mBEEF run on ScGaAl2N4 in #65 finished: electron effective mass m* = 0.58 m_e
DFT-PBEsol run on Cs2SnCl5I in I4mm, on the lattice of Cs2GeCl5I finished: calculated lowest direct band-gap energy E_dir = 1.382 eV
MACE-MPA-0 (machine-learned potential) run on Cs3RbTlBr5 in #1 finished: cell volume per atom = 46.4 A^3/atom
r2SCAN+D3(BJ) run on AgAl3As2Te2 in #115, +1.6% (100) biaxial strain, out-of-plane dimension fixed (remark: doubtful) finished: one-third of the trace of the high-frequency dielectric tensor = 8.066, direction-averaged n(0) = 2.840
r2SCAN+D3(BJ) run on barium zinc oxide in #152 finished: cell volume per atom = 16.6 A^3/atom [experimental value: volume = 16.84 Å³/atom (diffraction)]
DFT (r2SCAN) run on ZnInAsTe in #160, same cell size and shape as ZnInAsSe finished: calculated lowest direct band-gap energy E_dir = 1.008 eV
WC run on MgHgTe2 in P3m1 finished: electron effective mass m* = 0.04 m_e
DFT-PBEsol run on In3AlP2As2 in #160 finished: cell volume per atom = 25.4 A^3/atom
SevenNet-l3i5 (machine-learned potential) run on K3AuO2 in #72 finished: E_form = -1.00 eV per atom
DFT-PBEsol run on Cu3In in I4/mmm finished: cell volume per atom = 13.6 A^3/atom
WC run on Al2NP in #26, under uniaxial strain of -4.5% in the [010] direction finished: calculated lowest direct band-gap energy E_dir = 0.921 eV
hybrid DFT (HSE06) run on Hf2PdAu3 in #99 finished: average DOS within approximately ±0.4 eV of the Fermi level = 0.205 states/eV per atom